Calculated properties

monoclinic Cd2HgSe2Te (Cm)
functional: r²SCANh+SOC
volume per atom: 31 Å³/atom

TaMoRu3Pt3 (P-6m2)
functional: DFT-PBEsol
remark: without LO-TO splitting
top zone-centre optical mode: 231 cm-1

rhombohedral CSeY2 (R-3m)
functional: DFT-r2SCAN
ω_max(Γ) of the simulation cell: 448.5 cm-1

monoclinic In2O7Ti2 (C2/m), biaxial ε_∥ = -3%, (001) plane
functional: DFT-r2SCAN
volume per atom: 13 Å³/atom

MoPt2-type Ni2V
functional: MACE-MPA-0 (machine-learned potential)
volume per atom: 12 Å³/atom
experiment: volume = 11.57 Å³/atom (diffraction)

tetragonal Ca3Ga2O6 (I4/mmm), P = 9 GPa
functional: DFT-PBEsol
remark: without LO-TO splitting
top zone-centre optical mode: 738 cm-1

CrNi2Ag (P4/mmm), at 5 GPa
functional: DFT-r2SCAN
mean density of states in a window of roughly ±0.2 eV centred on E_F: 0.823 states/eV per atom
mean magnitude of the group velocity on the Fermi surface: 3.458 10⁵ m/s

NiSi2 (Fm-3m), +2% biaxial strain in the (001) plane
functional: DFT-r2SCAN
minimum optical phonon frequency ω_min at the Γ point (imaginary modes negative): 305.7 cm-1
300 K lattice-scattering resistivity in the basal plane: 11.05 μΩ-cm
phonon contribution to the c-axis resistivity at room temperature: 12.62 μΩ-cm
electron-phonon coupling constant λ: 0.279
average distance an electron travels between collisions at room temperature: 13.87 nm
experiment: unstrained NiSi2 (Fm-3m): resistivity = 50 μΩ cm (295 K), resistivity = 50 μΩ cm (approximate value, silicide formed at 750 C)

tetragonal AgCl2Rb (P4/nmm)
functional: DFT (LDA)
remark: doubtful: the cell is unstable against strain in DFT
elastic stiffness c11: 20.85 GPa
elastic stiffness c12: 39.15 GPa
elastic stiffness c13: 16.67 GPa
elastic stiffness c33: 52.12 GPa
elastic stiffness c44: 3.72 GPa

tetragonal AuPt5 (P4/mmm), biaxial ε_∥ = +2.4%, (001) plane
functional: DFT-PBEsol
minimum optical phonon frequency ω_min at the Γ point (imaginary modes negative): 53.61 cm-1

monoclinic AgBaBiS3 (P21/m)
functional: HISS
volume per atom: 26 Å³/atom

Pt4Pd3In (I4/mmm)
functional: SevenNet-0 (machine-learned potential)
volume per atom: 16 Å³/atom

Li2CdTiO4 (I-4)
functional: DFT-PBEsol
elastic stiffness c33: 110.3 GPa
elastic stiffness c44: 41.19 GPa
ω_max(Γ) of the simulation cell: 718.1 cm-1
Poisson's ratio ν_H in the Hill approximation: 0.327
polycrystalline longitudinal sound velocity: 5.272 km s⁻¹
transverse elastic wave velocity in the polycrystal: 2.672 km s⁻¹

rhombohedral F4HLi5 (R-3m), +3% biaxial strain in (0001), no Poisson relaxation
functional: DFT-HSE06
theoretical energy gap: 6.4 eV

MnCuSe2 (P-4m2)
functional: SCAN+rVV10
formation energy: -0.5 eV atom⁻¹

monoclinic SiY (P21/m)
functional: DFT-r2SCAN
K_0: 94 GPa

trigonal Cd3Hg3S2Se4 (P3m1)
functional: vdW-DF3-opt1
volume per atom: 27 Å³/atom

rhombohedral AsBe3H3Sb2Sr3 (R3)
functional: DFT-PBEsol
electron band mass: 0.59 m_e

NaLiMg2I6 (Cm)
functional: r²SCAN+D3(BJ)
formation energy: -1.5 eV atom⁻¹

Ga3AlN2P2 (Cm)
functional: DFT-r2SCAN
remark: without LO-TO splitting
top zone-centre optical mode: 571 cm-1

rhombohedral CsO2Tl (R-3m)
functional: DFT (LDA)
remark: doubtful
directionally averaged hole effective mass (harmonic mean): 1.327 m_e

tetragonal AuBa2Sb (P4/mmm)
functional: PET-OMat-S (machine-learned potential)
shear modulus (VRH average): 13.98 GPa
Young's modulus (Voigt–Reuss–Hill average): 36.22 GPa
structural energy difference relative to the Fm-3m form: 81.13 meV/atom
Poisson's ratio ν_H in the Hill approximation: 0.295
polycrystalline longitudinal sound velocity: 2.665 km s⁻¹
transverse elastic wave velocity in the polycrystal: 1.436 km s⁻¹

orthorhombic Au5Nb (Cmmm), -2.4% strain along the [001] axis, no transverse cell relaxation
functional: DFT-PBEsol
minimum optical phonon frequency ω_min at the Γ point (imaginary modes negative): 62.16 cm-1

hexagonal C2GaGeV4 (P-6m2)
functional: DFT-HSE06
K_0: 208 GPa

monoclinic Bi2In2Sn (C2/m), biaxial ε_∥ = +1%, (100) plane
functional: r²SCAN+SOC
remark: doubtful
mean density of states in a window of roughly ±0.2 eV centred on E_F: 0.449 states/eV per atom

orthorhombic ordered W0.5Mo0.5Co (Cmmm)
functional: AM05
mean density of states in a window of roughly ±0.2 eV centred on E_F: 0.670 states/eV per atom
isotropically averaged Drude plasma energy: 6.367 eV
bulk resistivity × MFP, directional mean: 7.482 10⁻¹⁶ Ω m²

V2Co3Al (P4/mmm)
functional: r²SCAN+rVV10
total magnetic moment per atom: 0.7 μB/atom

CdHgZn2Se3Te (P1)
functional: DFT (LDA)
formation energy: -0.5 eV atom⁻¹

orthorhombic Cu4FeRh (Amm2)
functional: DFT-r2SCAN
total magnetic moment per atom: 0.6 μB/atom

Rb2TeCl4I2 (I4/m)
functional: DFT-HSE06
theoretical energy gap: 2.5 eV

GaAl3N4 (P3m1), +1.5% uniaxial strain along [0001], other dimensions held
functional: DSH
theoretical E_g^dir: 5.164 eV
experiment: Al0.75Ga0.25N (alloy, wurtzite, P63mc): band gap = 5.25 eV (film, 300 K, deep-UV photoluminescence)

cubic GeMg6O8 (Fm-3m), biaxial ε_∥ = -4.5%, (001) plane
functional: HSE06+BSE
index of refraction at 589 nm (excitons included): 1.806